Calculated properties

Mg2NiLi (Fm-3m) was studied in r2SCAN meta-GGA, where its volumetric mass density equals 3.017 g cm⁻³, its mean nearest-neighbour distance equals 2.733 Å, its lattice constant a equals 6.312 Å and its avg. NN distance at the Li site (8 neighbors) equals 2.733 Å.
Within MACE-MPA-0 (machine-learned potential), Co3Ni2Pd3Pt2 (P4mm, #99) is found to have a compression modulus of 194 GPa.
BaSnV2O8 (P-3m1) was studied in DFT (PBEsol), where its V/N equals 16 Å³ per atom.
ZnIn2 (Fm-3m) was studied in HSE06 hybrid DFT, where its compression modulus equals 44 GPa.
CrS2Sn (R-3m, #166) (↑↑↓ spin order) was studied in WC, where its DOS near EF (about ±0.4 eV) equals 0.532 states/eV per atom, its electron spin polarization in an energy window around EF equals 19.98 %, its maximum site-projected spin moment equals 2.512 μB and its magnetic energy difference ΔE vs. the FM-start calculation equals -0.522 meV per Cr atom.
Within SOGGA11, As5In6P (C222, #21) is found to have a Voigt–Reuss–Hill shear modulus of 18.76 GPa, a Young's modulus (Voigt–Reuss–Hill average) of 50.66 GPa, a polycrystalline Poisson's ratio ν (Hill average) of 0.350, a calculated Vickers hardness (empirical relation) of 2.832 GPa, a longitudinal wave speed cL in a polycrystal of 3.915 km/s and a transverse wave speed cT in a polycrystalline solid of 1.879 km/s.
CoPtSi2Sr2 (P-4m2, #115) was studied in DFT (PBEsol), where its elastic tensor component C33 equals 28.27 GPa, its elastic tensor component C44 equals 25.14 GPa, its polycrystalline Poisson's ratio ν (Hill average) equals 0.176, its longitudinal wave speed cL in a polycrystal equals 3.531 km/s, its transverse wave speed cT in a polycrystalline solid equals 2.214 km/s and its θD from the mean sound velocity equals 256.7 K.
C10H10At2N2Pd (C2/m) was studied in HSE06 hybrid DFT (remark: doubtful), where its hole eff. mass (directional harmonic avg.) equals 0.574 mₑ.
Within HSE06+D3(BJ), MoS4Te2W2 (Cm, #8) (+1% [010] uniaxial strain) is found to have a calculated band-gap energy of 1.2 eV.
Ti2ZrTaW4Si4 (Amm2) was studied in r2SCAN+SOC, where its DOS near EF (about ±0.4 eV) equals 0.641 states/eV per atom.
K2LaNb5O15 (P4/mbm, #127) (biaxially strained by -2.4% in the (001) plane) was studied in AM05, where its calculated Eg^dir equals 2.164 eV.
P2SiZn (Pna21, #33) (+1.5% [100] uniaxial strain) was studied in DFT (PBEsol), where its median photon energy hν for optical transitions equals 4.266 eV, its energy relative to the unstrained structure equals 1.845 meV atom⁻¹ and its uniaxial stress (+ tensile, − compressive) equals 2.175 GPa.
C4H6N2S4 (P-1) (at 1 GPa) was studied in DFT-LDA, where its calculated band-gap energy equals 0.9 eV.
Within PET-OMat-S (machine-learned potential), Co2Ta (C2/m, #12) is found to have a Voigt–Reuss–Hill shear modulus of 90.99 GPa, a Young's modulus (Voigt–Reuss–Hill average) of 240.2 GPa, a polycrystalline Poisson's ratio ν (Hill average) of 0.320, a longitudinal wave speed cL in a polycrystal of 5.161 km/s, a transverse wave speed cT in a polycrystalline solid of 2.656 km/s and a θD from the mean sound velocity of 378.3 K.
Within OFR2, U2SbN2 (P-3m1) is found to have a magnetic moment per atom of 0.6 μ_B/atom.
Within DFT (PBEsol), Sb2MoO6 (Aea2) (remark: doubtful) is found to have a V/N of 14 Å³ per atom. Experiment gives Sb2MoO6 (P-1) a volume of 14.05 Å³/atom (diffraction).
SnGe3Te4 (Pmmm) was studied in r2SCAN meta-GGA, where its lattice constant a equals 4.287 Å, its length of lattice vector b equals 6.087 Å, its cell length c equals 8.598 Å, its volumetric mass density equals 6.270 g cm⁻³ and its mean nearest-neighbour distance equals 3.003 Å.
BaSiN2 (I-42d) was studied in HSE12, where its V/N equals 14 Å³ per atom. Experimentally, BaSiN2 (Cmce) has a volume of 15.09 Å³/atom (150 K, diffraction).
Ba3CaO10Ti4 (I4/mmm, #139) (in the Ba3EuTi4O10 lattice) was studied in MACE-MPA-0 (machine-learned potential), where its Voigt–Reuss–Hill shear modulus equals 49.33 GPa, its Young's modulus (Voigt–Reuss–Hill average) equals 128.9 GPa, its elastic tensor component C11 equals 249.9 GPa, its elastic tensor component C12 equals 75.00 GPa, its elastic tensor component C13 equals 67.66 GPa and its elastic tensor component C33 equals 130.5 GPa.
C7H6N2 (P21, #4) was studied in r2SCAN+D3(BJ), where its V/N equals 9 Å³ per atom. Experimentally, C7H6N2 (P21) has a volume of 9.55 Å³/atom (110 K, diffraction).
Within PET-MAD-S 1.6+D3(BJ) (machine-learned potential), C26H10F4S4 (P21/c, #14) is found to have a V/N of 11 Å³ per atom. Experiment gives C26H10F4S4 (P21/c) a volume of 11.46 Å³/atom (113 K, diffraction).
Within HSE06+D3(BJ), AsS (C2/c, #15) (at 3 GPa) is found to have a calculated band-gap energy of 1.9 eV. In the lab, AsS (realgar, P21/c) at ambient pressure shows a band gap of 2.5 eV.
Se2SnTe2Zr (Cm, #8) (biaxially strained by -3.6% in the (100) plane) was studied in rSCAN, where its DOS near EF (about ±0.2 eV) equals 0.237 states/eV per atom.
Co3Ni (P4/mmm, #123) was studied in DFT (PBEsol), where its ΔEf equals 0.1 eV per atom.
Within M06-SX, Ag2AsInS4 (Aem2, #39) (remark: doubtful: the cells may differ in a second way, such as a distortion that only some of them made, so their differences needn't come from the stated change) is found to have a calculated band-gap energy of 2.5 eV.
Within HSE06 hybrid DFT, GaLiPtTi (F-43m, #216) is found to have a ΔEf of -0.9 eV per atom.
Within DFT (PBEsol), CdHgSeTe (P4/nmm, #129) is found to have a ΔEf of -0.2 eV per atom.
Hg3GeO4 (P1) was studied in rev-vdW-DF2, where its ΔEf equals -0.8 eV per atom.
γ-O2Te (+1% [001] uniaxial strain) was studied in HSE06 hybrid DFT, where its optical absorption threshold at 10 per micron equals 4.704 eV, its reflectance (589 nm) equals 11.61 %, its refractive index at a wavelength of 589 nm equals 2.034, its 589 nm extinction coefficient equals 0.000, its refractive index at a wavelength of 193 nm equals 2.161 and its 193 nm extinction coefficient equals 0.950. As measured, unstrained O2Te (P41212) has a refractive index of 2.26 (at 633 nm).
Cu2MoZr5 (I4/mmm, #139) was studied in EAM (force field) (remark: doubtful: it relaxed to a cell whose proportions differ from the given one's by over 8%), where its Voigt–Reuss–Hill shear modulus equals 36.99 GPa, its Young's modulus (Voigt–Reuss–Hill average) equals 101.3 GPa, its elastic tensor component C11 equals 197.7 GPa, its elastic tensor component C12 equals 74.03 GPa, its elastic tensor component C13 equals 125.2 GPa and its elastic tensor component C33 equals 130.5 GPa.
Within WC, Co3MoW2 (Pmm2, #25) (at 6 GPa) is found to have a DOS near EF (about ±0.2 eV) of 1.128 states/eV per atom.
Within SevenNet-l3i5 (machine-learned potential), Ru2Ir3Ag3 (Pmm2) is found to have a compression modulus of 167 GPa.